{"formula": "L21 Rh2CuSn", "case": "+3.6% biaxial strain in the (001) plane", "xc": "r2SCAN", "average volume per atom [A^3/atom]": 15.0, "measured": "unstrained Rh2CuSn (Fm-3m): volume = 14.51 Å³/atom (diffraction)"}
{"formula": "PtCu", "sg": "Pmmn", "xc": "PET-OMat-S (machine-learned potential)", "average volume per atom [A^3/atom]": 13.9}
{"formula": "cristobalite-type boron arsenate", "xc": "PBEsol", "average volume per atom [A^3/atom]": 11.6, "measured": "volume = 11.26 Å³/atom (diffraction)"}
{"formula": "HgZnSSe", "sg": "R3m", "case": "+1% biaxial strain in the (0001) plane", "xc": "PET-OMAD-S (machine-learned potential)", "average volume per atom [A^3/atom]": 24.0}
{"formula": "HgZnSeTe", "sg": "R3m", "xc": "PBEsol", "average volume per atom [A^3/atom]": 28.9}
{"formula": "La2FeSnO6", "sg": "Fm-3m", "case": "at 10 GPa", "xc": "PET-OMat-S (machine-learned potential)", "average volume per atom [A^3/atom]": 12.4}
{"formula": "W2MoSi6", "sg": "C222", "case": "at 5 GPa", "xc": "PET-OMat-S+D3(BJ) (machine-learned potential)", "average volume per atom [A^3/atom]": 12.9}
{"formula": "molybdenum", "sg": "Im-3m", "case": "at 2 GPa", "xc": "r2SCAN", "average volume per atom [A^3/atom]": 15.6, "measured": "Mo (Im-3m) at ambient pressure: volume = 15.59 Å³/atom (diffraction)"}
{"formula": "RbAuC2N2", "sg": "R-3", "case": "-1.6% biaxial strain in the (0001) plane", "xc": "revPBE", "average volume per atom [A^3/atom]": 28.7, "measured": "unstrained RbAuC2N2 (C2/c): volume = 22.07 Å³/atom (diffraction)"}
{"formula": "W2SSe3", "sg": "P3m1", "case": "-0.75% biaxial strain in the (0001) plane", "xc": "PET-MAD-S 1.6+D3(BJ) (machine-learned potential)", "average volume per atom [A^3/atom]": 19.8}
{"formula": "MgZn2O3", "sg": "Imm2", "case": "+3% biaxial strain in the (001) plane", "xc": "PBE", "average volume per atom [A^3/atom]": 12.4}
{"formula": "NiAs-type AuSn", "xc": "r2SCAN", "average volume per atom [A^3/atom]": 23.0, "measured": "volume = 22.35 Å³/atom (diffraction)"}
{"formula": "fluorite-type CoSi2", "sg": "Fm-3m", "case": "-0.5% biaxial strain in the (111) plane", "xc": "PBEsol", "average volume per atom [A^3/atom]": 12.4, "measured": "unstrained CoSi2 (Fm-3m): volume = 12.87 Å³/atom (diffraction)"}
{"formula": "HfNiSi2", "sg": "Pmn2_1", "case": "+0.5% biaxial strain in the (001) plane", "xc": "WC", "average volume per atom [A^3/atom]": 14.0}
{"formula": "Cd2SSe", "sg": "P-4m2", "case": "+1.5% biaxial strain in the (001) plane", "xc": "RPBE", "average volume per atom [A^3/atom]": 29.1}
{"formula": "MoAg", "sg": "Cmmm", "case": "+0.8% biaxial strain in the (001) plane", "xc": "PBEsol", "average volume per atom [A^3/atom]": 15.9}
{"formula": "Rb2FBr", "sg": "P4/mbm", "case": "at 4 GPa", "xc": "PBE", "average volume per atom [A^3/atom]": 26.7}
{"formula": "LaTiSi2", "sg": "Pmn2_1", "xc": "PET-OMAD-S (machine-learned potential)", "average volume per atom [A^3/atom]": 19.0}
{"formula": "NbTaC2", "sg": "P4/mmm", "xc": "WC", "average volume per atom [A^3/atom]": 11.0}
{"formula": "AgSbCl4", "sg": "C2/m", "xc": "PBE+D3(BJ)", "average volume per atom [A^3/atom]": 26.8}
{"formula": "rock-salt scandium monoselenide", "xc": "r2SCAN", "average volume per atom [A^3/atom]": 20.4, "measured": "volume = 20.09 Å³/atom (diffraction)"}
{"formula": "PbCaZr2O6", "sg": "P4/mmm", "xc": "SCAN", "average volume per atom [A^3/atom]": 14.1}
{"formula": "SnSiGe2", "sg": "R3m", "xc": "PBE", "average volume per atom [A^3/atom]": 25.8}
{"formula": "cubic potassium chlorostannate", "sg": "Fm-3m", "xc": "WC", "average volume per atom [A^3/atom]": 27.8, "measured": "volume = 27.64 Å³/atom (diffraction)"}